Ni2PtSi6(031) (Immm), no spin by LDA → surface energy γ 1.15 J m⁻²
O8Ti3Zn2 (Pmn2_1) by r2SCAN → magnetic moment 0.00 μB per atom
InAl2P3 (Cmc21) by HSE06 → theoretical direct gap E_g^dir 2.74 eV, theoretical fundamental gap including spin–orbit effects 2.51 eV
Li8Mn13O32 (R32) by r2SCAN (remark: the magnetic order is undecided) → magnetic moment 0.66 μB per atom
Mg4O32PbSn3Te2Zn14 (C2) by HSE06 → theoretical energy band gap 3.04 eV
FeNiRu7Te8Zr8 (F-43m) by HSE06 → theoretical energy band gap 1.04 eV
As5In7Te3 (R3m), start: r²SCAN by G0W0@r2SCAN → minimum direct gap from r²SCAN-based G₀W₀ 0.90 eV, direct QP gap minus fundamental QP gap (G_0W_0 from r2SCAN) 0.06 eV
F4LiY (I-43d) by r2SCAN → ΔH_f -3.89 eV per atom
BP (P6_3mc) by r2SCAN+rVV10 → volume per atom 11.6 Å³ per atom; vs experiment: BP (F-43m): volume = 11.68 Å³/atom (diffraction)
ClF2Sc(010) (Cmcm) by HSE06, as a correction to r2SCAN+rVV10 → IP (HSE06) 9.15 eV, E_vac − E_CBM (HSE06, most stable face) 3.22 eV
pseudowollastonite-type BaGeO3, carriers: electrons by HSE06 with spin-orbit coupling where it matters, over all directions → electron effective mass 0.46 mₑ
N2Nb3O4(001) (I4/mcm) by r2SCAN → surface energy γ 0.36 J m⁻²